Computed values

Q: What does r2SCAN give for Zr3NbN3 (Cmcm)?
A: The a-axis length is 8.807 Å, the b-axis lattice constant is 9.122 Å, the cell length c is 4.632 Å, the calculated density is 7.293 g cm⁻³, the average nearest-neighbor distance is 2.197 Å and the shortest interatomic distance is 2.135 Å.

Task: estimate the PBEsol result for Co₃Hf₂Si₄ (P2₁/c, no. 14).
Answer: a-axis length 7.232 Å, b-axis lattice constant 6.718 Å and cell length c 5.126 Å

Task: estimate the PBEsol result for a platinum-for-palladium substitution (Pt_{Pd}) in Ni₆PdW (P4/mmm, no. 123) (on 1 of 4 sublattice sites).
Answer: a-axis length 3.589 Å, cell length c 7.156 Å, ⟨d⟩ from the doped site to its 12 NNs 2.561 Å and ΔV_atom/V_atom 0.171 %

Q: What does r2SCAN give for Si substituting for P in GaBP2 (P-4m2) (1 in 16)?
A: The a-axis length is 3.475 Å, the cell length c is 5.188 Å, the ⟨d⟩ from the doped site to its 4 NNs is 2.205 Å and the ΔV_atom/V_atom is 0.167 %.

Task: estimate the r2SCAN result for a carbon-for-nitrogen substitution (C_{N}) (site 3 of 3) in Mo₃Nb₂N₅ (P6̄m2, no. 187) (on 1 of 20 sublattice sites).
Answer: a-axis length 2.907 Å, cell length c 14.21 Å, ⟨d⟩ from the doped site to its 6 NNs 2.174 Å and ΔV_atom/V_atom 0.090 %

Task: estimate the r2SCAN+D3(BJ) result for Zr2TiVTe8 (C2/m).
Answer: a-axis length 27.09 Å, b-axis lattice constant 3.855 Å, cell length c 6.737 Å, calculated density 6.346 g cm⁻³, average nearest-neighbor distance 2.821 Å and β angle of the conventional unit cell 104.4 deg

Task: estimate the r2SCAN result for Al₅Ru₆Mo (Immm, no. 71).
Answer: a-axis length 4.250 Å, b-axis lattice constant 6.004 Å, cell length c 12.72 Å, calculated density 8.569 g cm⁻³, average nearest-neighbor distance 2.592 Å and shortest interatomic distance 2.588 Å

Q: What does r2SCAN+D3(BJ) give for Cl substituting for S in 2H-NbS2 (P63/mmc) (1 in 16)?
A: The a-axis length is 3.331 Å, the cell length c is 12.03 Å, the ⟨d⟩ from the doped site to its 3 NNs is 2.584 Å and the ΔV_atom/V_atom is 0.613 %.

In the lab, TiAg (P4/nmm) shows a = 2.903 Å.
Task: estimate the r2SCAN result for B11 TiAg (P4/nmm).
Answer: a-axis length 2.899 Å and cell length c 8.157 Å

Task: estimate the r2SCAN result for Al₅Cu₄Ni (P4/mmm, no. 123).
Answer: a-axis length 2.951 Å, cell length c 14.52 Å, calculated density 5.878 g cm⁻³, average nearest-neighbor distance 2.529 Å and shortest interatomic distance 2.489 Å

Q: What does r2SCAN give for Au substituting for Mg (13-fold site) in Mg3RhAg2 (P4/mmm) (1 in 12)?
A: The a-axis length is 3.172 Å, the cell length c is 10.06 Å, the ⟨d⟩ from the doped site to its 13 NNs is 2.929 Å and the ΔV_atom/V_atom is -0.081 %.

Task: estimate the r2SCAN result for Ta substituting for Pb (site 1 of 2) in Pb3O4 (Pbam) (1 in 12) (remark: doubtful).
Answer: a-axis length 6.937 Å

Task: estimate the r2SCAN result for Mg3AlB8 (P6/mmm).
Answer: a-axis length 3.051 Å and cell length c 13.68 Å

Task: estimate the r2SCAN result for a silicon-for-arsenic substitution (Si_{As}) (9-fold site) in Pd₆CaAs₄ (P6̄m2, no. 187) (on 1 of 12 sublattice sites).
Answer: a-axis length 7.376 Å, cell length c 3.911 Å, ⟨d⟩ from the doped site to its 9 NNs 2.532 Å and ΔV_atom/V_atom -0.938 %

Task: estimate the PBEsol result for PtRh₃Mn (P2₁/m, no. 11) (remark: not the ground state).
Answer: a-axis length 5.933 Å, b-axis lattice constant 3.800 Å, cell length c 6.014 Å, calculated density 13.69 g cm⁻³, average nearest-neighbor distance 2.599 Å and β angle of the conventional unit cell 90.83 deg

Task: estimate the r2SCAN result for a mercury-for-aluminum substitution (Hg_{Al}) (next to 6 Al and 6 Nb) in Al₂Nb₇HfC₆ (P3m1, no. 156) (with 25% mercury).
Answer: a-axis length 3.159 Å, cell length c 24.54 Å, ⟨d⟩ from the doped site to its 12 NNs 3.101 Å and ΔV_atom/V_atom 0.941 %

Q: What does r2SCAN give for InGaPSb (Cm)?
A: The a-axis length is 14.07 Å, the b-axis lattice constant is 4.248 Å and the cell length c is 12.07 Å.

Q: What does r2SCAN give for C substituting for B in CaBSi (P-6m2) (12.5% C)?
A: The a-axis length is 3.521 Å, the cell length c is 4.373 Å, the ⟨d⟩ from the doped site to its 3 NNs is 2.005 Å and the ΔV_atom/V_atom is -1.407 %.

Q: What does r2SCAN+D3(BJ) give for AsP₃ (Cm, no. 8)?
A: The a-axis length is 10.80 Å, the b-axis lattice constant is 3.346 Å and the cell length c is 5.798 Å.

Measurements on CoSi (P213) find a = 4.447 Å (FeSi type (B20), X-ray diffraction).
Q: What does PBEsol give for B20 CoSi (P213)?
A: The a-axis length is 4.386 Å.

Task: estimate the r2SCAN result for a titanium-for-vanadium substitution (Ti_{V}) in Ru₄VSc₃ (R3̄m, no. 166) (on 1 of 4 sublattice sites).
Answer: a-axis length 4.443 Å, cell length c 21.78 Å, ⟨d⟩ from the doped site to its 8 NNs 2.704 Å and ΔV_atom/V_atom 0.491 %

Task: estimate the HSE06 result for a germanium-for-silicon substitution (Ge_{Si}) (site 1 of 5) in Ti₃Si₅C₈ (R3m, no. 160) (with 20% germanium).
Answer: a-axis length 3.170 Å, cell length c 63.25 Å, ⟨d⟩ from the doped site to its 4 NNs 1.958 Å and ΔV_atom/V_atom 1.823 %

Task: estimate the r2SCAN result for Sc₆P₂As₃Sb (C2/m, no. 12).
Answer: a-axis length 16.91 Å, b-axis lattice constant 3.876 Å and cell length c 7.794 Å

Task: estimate the r2SCAN result for Ru2Rh3Pt4 (C2/m).
Answer: a-axis length 11.54 Å, b-axis lattice constant 3.841 Å, cell length c 6.142 Å, calculated density 16.59 g cm⁻³, average nearest-neighbor distance 2.656 Å and β angle of the conventional unit cell 108.3 deg

Q: What does HSE06 give for a sulfur-for-oxygen substitution (S_{O}) in Li₂O (P4₂/mnm, no. 136) (on 1 of 8 sublattice sites)?
A: The a-axis length is 4.398 Å, the cell length c is 3.163 Å, the ⟨d⟩ from the doped site to its 6 NNs is 2.219 Å and the ΔV_atom/V_atom is 9.845 %.

Q: What does r2SCAN give for a magnesium-for-indium substitution (Mg_{In}) in rocksalt InN (with 6.25% magnesium)?
A: The a-axis length is 4.646 Å, the ⟨d⟩ from the doped site to its 6 NNs is 2.324 Å and the ΔV_atom/V_atom is -1.041 %.

Task: estimate the PBEsol result for a gallium-for-zinc substitution (Ga_{Zn}) in ZnMgO₂ (I4̄2d, no. 122) ((001)-oriented, in-plane biaxial strain of +0.75%, 1 of 8 sites doped).
Answer: a-axis length 4.576 Å, cell length c 9.151 Å, ⟨d⟩ from the doped site to its 4 NNs 1.898 Å and ΔV_atom/V_atom 0.689 %

Q: What does r2SCAN give for SrCsF₃ (P4/mbm, no. 127)?
A: The a-axis length is 6.691 Å and the cell length c is 4.793 Å.

Q: What does r2SCAN give for a lead-for-indium substitution (Pb_{In}) in inverse perovskite InSc₃N (on 1 of 7 sublattice sites)?
A: The a-axis length is 4.457 Å, the ⟨d⟩ from the doped site to its 12 NNs is 3.169 Å and the ΔV_atom/V_atom is 0.122 %.

Q: What does r2SCAN give for GaSc₅Y₂N₈ (C222, no. 21)?
A: The a-axis length is 6.506 Å, the b-axis lattice constant is 9.127 Å and the cell length c is 6.508 Å.

Task: estimate the HSE06 result for S substituting for O (site 1 of 4) in Sc2PbZrO6 (Pmn21) (1 in 24).
Answer: a-axis length 7.934 Å, b-axis lattice constant 5.881 Å, cell length c 5.501 Å, ⟨d⟩ from the doped site to its 3 NNs 2.452 Å and ΔV_atom/V_atom 2.885 %

Q: What does r2SCAN give for an oxygen-for-nitrogen substitution (O_{N}) (site 7 of 7) in AlGa₃B₃N₇ (R3m, no. 160) (with 3.57% oxygen)?
A: The a-axis length is 2.918 Å, the cell length c is 50.56 Å, the mean dopant–nearest-neighbour distance is 1.708 Å and the ΔV_atom/V_atom is -0.157 %.